r2SCAN+SOC predicts that iron phosphide (FeP) in I4/mmm, #139 has a density of states within about 0.4 eV of the Fermi level of 0.702 states/eV per atom, a largest spin moment on one atom of 2.361 μB and a largest orbital moment on one atom, in size of 0.032 μB. Experimentally, FeP (orthorhombic MnP-type, Pnma) has an ordered moment of 0.4 μB (for Fe, neutron powder diffraction).
WC predicts that sodium copper nitride (Na₅CuN₂) in I4/mmm, #139 (+1% axial strain along [001] at fixed cross-section) has a density of states within about 0.2 eV of the Fermi level of 0.427 states/eV per atom, an energy relative to the unstrained cell of 0.837 meV/atom and a uniaxial stress, positive in tension of 1.118 GPa.
BEEF-vdW gives lanthanum silver gold silicide (La₄AgAuSi₄) in Cm, #8 (remark: doubtful: it includes the strain energy of another functional's geometry) a formation energy of -0.64 eV per atom.
BLYP gives C1 Mg1 Sc2 Sn1 in P4/mmm, #123 a density of states within about 0.2 eV of the Fermi level of 0.143 states/eV per atom, a shear modulus (Hill average) of 70.15 GPa, a Young's modulus (Hill average) of 165.5 GPa, an elastic constant C11 of 188.5 GPa, an elastic constant C12 of 36.24 GPa and an elastic constant C13 of 41.66 GPa.